Simulation summary

1. Ce-doped InGaZnO4 (R3m, 25% of In sites substituted, 3.1×10²¹ cm⁻³), gallium and zinc occupying different crystal layers, neutral dopant superlattice, r2SCAN cell parameters of the undoped host, SOC excluded: r²SCAN (remark: the same calculation in HSE06 missed its lab check; dopant states pin the Fermi level, so the carrier count is an estimate) BM shift (undoped host, RBA, same electron density n) 0.921 eV, electron optical mass (pristine host, rigid-band model, same carrier concentration) 0.375 m_0, ħω_p (unscreened, undoped host in the RBA, equal electron density) 1.54 eV
2. polar orthorhombic (space group No. 29, Pca2_1) Hf0.5Zr0.5O2 containing Nb on 12.5% of cation sites and compensating cation-site vacancies on 3.12% of cation sites, no applied stress, random alloy modelled by one Zr14Hf13Nb4O64 SQS, single-domain, axis convention: 1 the longest axis, 3 parallel to P on the fluorite-referenced branch: HSE06 (remark: not checked against measurements) elastic stiffness constant C44 81 GPa, elastic stiffness constant C55 71 GPa, elastic stiffness constant C66 113 GPa
3. non-polar orthorhombic (Pbcn) HfO2 with N on 6.25% of the anion sites and compensating vacancies on 3.12% of the O sites, fully relaxed Hf32O58N4 supercell: GGA-PBEsol (remark: not checked against measurements) E − E_Pca2_1 124.3 meV per formula unit
4. *CCHCHCHO + *O → *CCHCHCO + *OH on Ru(10-11): harmonic transition-state theory on r2SCAN+rVV10//rev-vdW-DF2 (remark: the same calculation in rev-vdW-DF2 missed its lab check on barriers) log10 of the forward rate constant in s⁻¹ at 200 °C, per site at unit coverages -1.4, log10 of the forward rate constant in s⁻¹ at 300 °C, per site at unit coverages 1.2, log10 of the forward rate constant in s⁻¹ at 400 °C, per site at unit coverages 3.0, base-10 logarithm of the per-site reverse rate constant in s⁻¹ at 300 °C and unit coverages 1.4
5. surface reaction N2O_ads → NO_ads + N_ads on single-crystal Cu(111): r2SCAN+rVV10//rev-vdW-DF2 (remark: the same calculation in rev-vdW-DF2 missed its lab check) barrier height from the adsorbed reactant to the transition state 1.24 eV, transition-state energy referenced to the vapour-phase reactant 1.02 eV
6. amorphous HfO2 surface bearing 6.7 OH groups per nm², bis(ethylcyclopentadienyl)ruthenium adsorbed on a full inhibitor layer of aniline (bound by aniline + OH* → C6H6N* + H2O; 4.2 per nm²), less one molecule per cell,, 1.19 nm² of surface per supercell: rev-vdW-DF2//r2SCAN+rVV10 (remark: not checked against measurements; one patch of a glass that a learned potential made) adsorption energy of the intact molecule, negative when bound -0.68 eV
7. gallium-doped Hf0.5Zr0.5O2, monoclinic P21/c polymorph, 18.8% cation-site substitution, 4.69% of O sites vacant as compensation, unstressed, disorder represented by a single Hf13Zr13Ga6O61 quasirandom cell: r²SCAN (remark: not checked against measurements; the cell is held, and may deform if free) ⟨ε_∞⟩ 4.49
8. Mo/a-Al2O3/Mo metal–insulator–metal (MIM) stack with (110) electrode faces, interface no. 2: LAK (remark: one small model of the interface; the same calculation in HSE06 failed its lab check on electron barriers) barrier for holes between the metal Fermi level and the oxide valence band edge 3.03 eV
9. fluorinated (111) surface of cubic bixbyite Y2O3, 3.1 F atoms/nm², ligand transfer F* + SiCl2(CH3)2 → Cl* + SiFCl(CH3)2, which hands Cl to a top Y atom (originally bonded to 3 O and 3 F), periodic surface cell, 1.94 nm² in area: r2SCAN+rVV10 (remark: this method missed its lab check on barriers) intrinsic activation energy (relative to the adsorbed reactant) 1.06 eV, energy of the transition state relative to the isolated reactants 0.29 eV, reverse activation barrier relative to the adsorbed products 1.66 eV, E_a,overall (largest rise from any state to a later one, incl. desorption) 1.06 eV
10. ZrCuSiP (#129): r²SCAN unit cell dimension a 3.577 Å, unit cell dimension c 9.512 Å; vs measured: a = 3.566, c = 9.421 Å (powder X-ray diffraction)
11. IrO2/AlN/IrO2 stack in short circuit ((0001)-oriented wurtzite film, O-terminated (100) electrodes), t_FE = 8 cation layers, rutile IrO2 strained to the FE lattice, monodomain: r2SCAN+rVV10 (remark: not checked against measurements; an electrode reconstructed; an interface reacted) out-of-plane polarization P_z of the film's central structure, evaluated at zero field with the nonpolar layered hexagonal phase as the reference 134.2 μC/cm2, electric flux density D at mid-thickness of the film 133.5 μC/cm2, out-of-plane lattice strain in the center of the film relative to bulk under the same in-plane strain -0.1 %
12. β-Si3N4 (P63/m), C on Si's site, neutral, 1e20 defects/cm³, averaged over directions: HSE06 (partly with r2SCAN force constants) + T-matrix and Boltzmann transport (remark: the same calculation in r2SCAN missed its lab check; this method makes the pure crystal's conductivity far too high) κ_lat at room temperature with the defects modeled as pure mass disorder 183 W/m·K, LTC at room temperature with the defect modelled solely by changes in interatomic force constants 164 W/m·K